Within DFT-PBE, TlAs (space group R-3m) is found to have a total magnetic moment per atom of 0.00 μB/atom.
monoclinic BaCeO4Rb2 (space group No. 12) was studied in DFT-r2SCAN, where its volumetric mass density equals 5.33 g/cm³, its energy above the lowest-energy combination of other phases equals -13 meV per atom and its atomisation energy per atom equals 4.98 eV/atom.
Within r2SCAN+rVV10, hexagonal Re2Sc (space group No. 194) is found to have a charge-current spin polarization Pj (majority spin positive) of 0.0 %, a root-mean-square band velocity at EF of 4.26 10⁵ m/s, a lowest plasma frequency ωp along any direction of 4.00 eV, a product of bulk resistivity and electron mean free path of 12.4 10⁻¹⁶ Ω m², a ρλ along the best axis of 9.8 10⁻¹⁶ Ω m² and a resistivity–mean free path product along the least favorable axis of 14.2 10⁻¹⁶ Ω m².
Suzuki-type Li6MgBr8 (space group Fm-3m) was studied in DFT-HSE06, where its calculated direct band gap equals 5.96 eV.
tetragonal AlNaS4Si (space group No. 82) was studied in DFT-r2SCAN, where its formation energy equals -1.09 eV/atom.
monoclinic BBaHgO3 (space group No. 12) was studied in HSE06+D3, where its formation energy equals -2.20 eV/atom.
rhombohedral Cs3F6La (space group No. 148) was studied in DFT-r2SCAN, where its volumetric mass density equals 4.18 g/cm³, its energy above the lowest-energy combination of other phases equals 31 meV per atom and its atomisation energy per atom equals 4.63 eV/atom.
Within DFT-r2SCAN, cubic Ba2Na2O3 (space group No. 199) is found to have a total magnetic moment per atom of 0.00 μB/atom.
Within DFT-PBE, tetragonal Cu2Zr (space group No. 139) is found to have a volumetric mass density of 7.74 g/cm³, an energy above the lowest-energy combination of other phases of 50 meV per atom, an atomisation energy per atom of 4.55 eV/atom and a D(EF) of 0.43 per eV per atom.
tetragonal ScOF (scandium oxide fluoride) (space group No. 109) was studied in DFT-r2SCAN, where its formation energy equals -3.93 eV/atom.
tetragonal CuHgI4Tl (space group No. 82) was studied in r2SCAN with spin-orbit coupling, where its coefficient of the k-linear term in the conduction-band-edge spin splitting calculated with r2SCAN equals 0.24 eV Å, its linear spin-splitting coefficient at the valence band maximum (r2SCAN) equals 0.29 eV Å and its valley splitting at the valence band maximum (r2SCAN) equals 0.000 meV.
half-Heusler AlLiSi was studied in DFT-HSE06, where its total magnetic moment per atom equals 0.00 μB/atom.
cubic LiLuPd2 (space group No. 225) was studied in DFT-r2SCAN, where its volumetric mass density equals 9.57 g/cm³, its energy above the lowest-energy combination of other phases equals 28 meV per atom, its atomisation energy per atom equals 4.24 eV/atom and its D(EF) equals 0.37 per eV per atom.
monoclinic Cu2I6Zn (space group No. 3) was studied in r2SCAN+rVV10, where its total magnetic moment per atom equals 0.00 μB/atom.
Within PBEsol, harmonic, cubic perovskite sodium metatantalate (element: Na) is found to have a minimum PBEsol ω_opt at Γ (< 0 if imaginary) of -59 cm-1, a PBEsol maximum zone-center phonon frequency without the nonanalytic term of 580 cm-1, a PBEsol frequency of the softest cell-doubling mode (negative values denote imaginary modes) of -120 cm-1, a PBEsol minimum phonon frequency ω_min (negative if imaginary, otherwise set to 0) of -120 cm-1, an ω_max (PBEsol phonons) of 968 cm-1 and an octahedral tilt mode frequency (PBEsol, negative if imaginary) of -120 cm-1.
orthorhombic MgRhSi (space group No. 62) was studied in DFT-PBEsol, where its total magnetic moment per atom equals 0.00 μB/atom.
Within r2SCAN+rVV10, chalcopyrite AgGaSe2 (space group I-42d) is found to have a calculated Kane energy at the minimum direct band gap of 2.75 eV.
Within DFT-r2SCAN, monoclinic GaK3O3 (space group No. 12) is found to have a volumetric mass density of 3.15 g/cm³, an energy above the lowest-energy combination of other phases of -34 meV per atom and an atomisation energy per atom of 3.76 eV/atom.
rhombohedral Ru3Sb2Ti2 (space group No. 160) was studied in DFT-r2SCAN, where its volumetric mass density equals 9.08 g/cm³ and its atomisation energy per atom equals 5.41 eV/atom.
Within DFT-r2SCAN, hexagonal BaPt2Ra (space group No. 187) is found to have a formation energy of -0.83 eV/atom.
Within a calculation of effective masses (r2SCAN on HSE06's structure, without spin-orbit coupling), monoclinic BiLi5O5 (space group No. 12) is found to have an absolute VBM offset between spin channels of 0.00 eV.
delafossite CuRhO2 (space group R-3m) was studied in DFT-HSE06, where its calculated direct band gap equals 3.01 eV.
Within DFT-r2SCAN, hexagonal B2C2LiSc (space group No. 187) is found to have a total magnetic moment per atom of 0.00 μB/atom.
Within r2SCAN+rVV10, tetragonal Li2CN2 (dilithium cyanamide) (space group No. 139) (remark: without LO-TO splitting) is found to have a maximum zone-center phonon frequency (no LO-TO splitting) of 2060 cm-1. As measured, it has a highest zone-centre phonon of 2035 cm⁻¹ (powder, diffuse-reflectance FTIR).
Within HSE06+D3, BiInSe3 (space group P21/m) is found to have a calculated direct band gap of 0.91 eV, a volumetric mass density of 7.23 g/cm³ and an energy above the lowest-energy combination of other phases of -3 meV per atom.
Within DFT-r2SCAN, orthorhombic KHCO2 (potassium methanoate) (space group No. 63) is found to have a cell volume per atom of 13.7 Å3/atom.
Within HSE06+D3, LaCd2I7 (space group C2/m) is found to have a calculated band gap of 2.66 eV.
AlIBr4 (space group C2) was studied in DFT-HSE06, where its calculated band gap equals 2.61 eV.
Within DFT-PBEsol, tetragonal SbTa2Ti3 (space group No. 123) is found to have a volumetric mass density of 9.98 g/cm³ and a D(EF) of 1.04 per eV per atom.
monoclinic Li3NaO8S2 (space group No. 4) was studied in DFT-r2SCAN, where its calculated band gap equals 6.44 eV.
Within r2SCAN+rVV10, orthorhombic FSZr (space group No. 59) is found to have a cell volume per atom of 18.8 Å3/atom.
Within DFT-HSE06, orthorhombic Pd3Rb2S4 (space group No. 69) is found to have a calculated direct band gap of 2.33 eV.